Simulation summary

orthorhombic PdSi was studied in PET-OMat-S (machine-learned potential), where its V/N equals 15 A^3/atom. Experimentally, PdSi (Pnma) has a volume of 14.65 Å³/atom (diffraction). Within DFT (PBEsol), tetragonal ZnCdTe₂ (P4/mmm) is found to have a V/N of 25 A^3/atom. In2NP (P3m1) was studied in WC, where its V/N equals 21 A^3/atom. rhombohedral ScGaZnO₄ (R3m) was studied in DFT (r2SCAN), where its V/N equals 11 A^3/atom. fcc Cu was studied in EAM (force field), where its V/N equals 12 A^3/atom. When it is measured, the volume is 11.81 Å³/atom (diffraction). monoclinic Li₂CO₃ (C2/m) was studied in DFT (PBEsol), where its V/N equals 9 A^3/atom. As measured, Li2CO3 (C2/c) has a volume of 9.73 Å³/atom (diffraction). Within DFT (r2SCAN), Mg2CdO3 (P-3m1) is found to have a V/N of 11 A^3/atom. Within DFT (PBEsol), monoclinic CoPtNi₂Si₄ (P2₁/m) is found to have a V/N of 13 A^3/atom. monoclinic Bi₈TeSe₅ (P2/m) was studied in PET-OMAD-S+D3(BJ) (machine-learned potential), where its V/N equals 29 A^3/atom. MgCdSe2 (P3m1) was studied in DFT (PBE), where its V/N equals 28 A^3/atom. Within MACE-MPA-0 (machine-learned potential), rock-salt PbSe (Fm-3m) is found to have a V/N of 30 A^3/atom. In the lab, it shows a volume of 28.67 Å³/atom (298 K, diffraction). 3R-WS2 (R3m) was studied in PBE+D3(BJ), where its V/N equals 17 A^3/atom. As measured, it has a volume of 17.74 Å³/atom (diffraction). Within PET-MAD-S 1.6 (machine-learned potential), monoclinic PbCd₂Zn₃Se₆ (Cm) is found to have a V/N of 26 A^3/atom. Within MACE-MPA-0 (machine-learned potential), orthorhombic WMo₂Si₆ (C222) is found to have a V/N of 13 A^3/atom. Within DFT (LDA), tetragonal HfThSi₂O₈ (I-4m2) is found to have a V/N of 12 A^3/atom. rhombohedral YGaAl₂O₆ (R32) was studied in DFT (PBE), where its V/N equals 11 A^3/atom. Within rev-vdW-DF2, monoclinic HfZr₂TiSe₈ (P2/m) is found to have a V/N of 24 A^3/atom. wurtzite AlP (P6₃mc) was studied in DFT (PBE), where its V/N equals 21 A^3/atom. Within PBE+D3(BJ), α-PbO is found to have a V/N of 20 A^3/atom. When it is measured, the volume is 19.88 Å³/atom (300 K, diffraction). Within DFT (PBE), rhombohedral Fe₅Ni (R-3m) is found to have a V/N of 14 A^3/atom. tetragonal RuCoAl (I4mm) was studied in DFT (PBEsol), where its V/N equals 12 A^3/atom. Ag4AlGa3Se4Te4 (C2) was studied in PET-OMat-S+D3(BJ) (machine-learned potential), where its V/N equals 27 A^3/atom. Within PET-MAD-S 1.6 (machine-learned potential), AuAgI2 (R3m) is found to have a V/N of 35 A^3/atom. Within PET-OMat-S+D3(BJ) (machine-learned potential), rhombohedral BiSbSeTe₂ (R3m) is found to have a V/N of 31 A^3/atom. tetragonal GaAl₄As₄P (I-4) was studied in DFT (PBEsol), where its V/N equals 22 A^3/atom. Within DFT (PBEsol), BaCd2Sb2 (P-3m1) is found to have a V/N of 32 A^3/atom. tetragonal LaY₃Al₈ (P-4m2) was studied in DFT (PBE), where its V/N equals 21 A^3/atom. monoclinic CuAl₆ (C2/m) was studied in PET-OMAD-S (machine-learned potential), where its V/N equals 15 A^3/atom. Ta2W2C3N (Fmm2) was studied in PET-MAD-S 1.6 (machine-learned potential), where its V/N equals 11 A^3/atom. Ti3F6Br4Cl2 (C2/m) was studied in PBE+D3(BJ), where its V/N equals 24 A^3/atom. Hf3TiCN3 (Cm) was studied in PET-MAD-S 1.6 (machine-learned potential), where its V/N equals 11 A^3/atom. Al2Ga4Se3S3 (Cm) was studied in PET-OMat-S+D3(BJ) (machine-learned potential), where its V/N equals 23 A^3/atom.